At the r2SCAN+D3 level, malayaite (CaO5SiSn) shows a formation energy of -2.80 eV/atom. At the PET-OMATPES (a learned potential that was trained on r2SCAN), at its own relaxed structure and not DFT's level, monoclinic Cl3In (space group C2/m) shows a formation energy of -1.39 eV/atom. When Cl3In (C2/m) is measured, the formation enthalpy is -128.4 kcal/mol (298 K). According to r2SCAN+D4, B2 AgMg has a formation energy of -0.20 eV/atom. When it is measured, the formation enthalpy is -36.9 kJ/mol, or -0.191 eV per atom (at 273 K, by solution calorimetry). At the PET-OMATPES (a learned potential that was trained on r2SCAN), at its own relaxed structure and not DFT's level, K2S (space group Fm-3m) shows a formation energy of -1.31 eV/atom. As measured, K2S (Fm-3m) has a formation enthalpy of -380.7 kJ/mol (298 K). According to BEEF-vdW, LBO (LiB3O5) (space group Pna21) has a formation energy of -2.41 eV/atom. In the lab, LiB3O5 (Pna21) shows a formation enthalpy of -2335.9 kJ/mol (orthorhombic, 298 K). According to HSEsol, rhombohedral BiTe2Tl (space group R-3m) has a formation energy of -0.32 eV/atom. According to r2SCAN+D4, C14 Os2Y has a formation energy of -0.32 eV/atom. Measurements on Os2Y (P63/mmc) find a formation enthalpy of -74.4 kJ/mol (powder, direct synthesis calorimetry at 1473 K). At the HSEsol level, β-Ge3N4 shows a formation energy of -0.20 eV/atom. Experiment gives Ge3N4 (phase not stated) a formation enthalpy of -68.2 kJ/mol (298 K). According to r2SCAN+D4, orthorhombic KO3V (space group Pbcm) has a formation energy of -2.57 eV/atom. In the lab, KO3V (Pbcm) shows a formation enthalpy of -1170 kJ/mol (orthorhombic). According to revPBE, rock-salt CaTe (space group Fm-3m) has a formation energy of -1.64 eV/atom. Experimentally, it has a formation enthalpy of -65 kcal/mol (NaCl type, 298 K). According to r2SCAN, orthorhombic Ag2CrO4 has a formation energy of -1.18 eV/atom. Experiment gives Ag2CrO4 (Pnma) a formation enthalpy of -731.74 kJ/mol (298 K). According to BEEF-vdW, orthorhombic ordered GaSn0.5Ge0.5S3 (space group Fdd2) has a formation energy of -0.52 eV/atom. At the HSEsol level, tetragonal AgZr2 (space group I4/mmm) shows a formation energy of -0.12 eV/atom. According to BEEF-vdW, hexagonal CuH (space group P63mc) has a formation energy of 0.22 eV/atom. Measurements on CuH (P63mc) find a formation enthalpy of 21 kJ/mol (298 K, polymeric solid). At the PBEsol level, hexagonal Ge3Lu5 (space group P63/mcm) shows a formation energy of -0.82 eV/atom. Experimentally, Ge3Lu5 (P63/mcm) has a formation enthalpy of -745 kJ/mol (give or take 0.023, at 298 K). At the HSEsol level, CoB (space group Pnma) shows a formation energy of -0.13 eV/atom. According to r2SCAN+rVV10, olivine-type GeMg2Se4 has a formation energy of -0.99 eV/atom. At the B3LYP level, orthorhombic LiMgO4V (space group Cmcm) shows a formation energy of -2.81 eV/atom. According to BLYP, grossite (Al4CaO7) has a formation energy of -3.31 eV/atom. When Al4CaO7 (C2/c) is measured, the formation enthalpy is -950.7 kcal/mol (298 K). According to r2SCAN+D4, trigonal CsNO3 (space group P31) has a formation energy of -1.11 eV/atom. In the lab, it shows a formation enthalpy of -118.11 kcal/mol (298 K). At the PBE0 level, rhombohedral CoO3Ti (space group R-3) shows a formation energy of -2.56 eV/atom. Experiment gives it a formation enthalpy of -291.5 kcal/mol (298 K). According to HSEsol, full-Heusler Co2SnTi has a formation energy of -0.47 eV/atom. Experiment gives it a formation enthalpy of -154 kJ/mol (powder, 298 K, high-temperature direct synthesis calorimetry). According to LAK, monoclinic MnPS3 (space group C2/m) has a formation energy of -0.70 eV/atom. At the r2SCAN0 level, perovskite F3MnNa shows a formation energy of -3.13 eV/atom.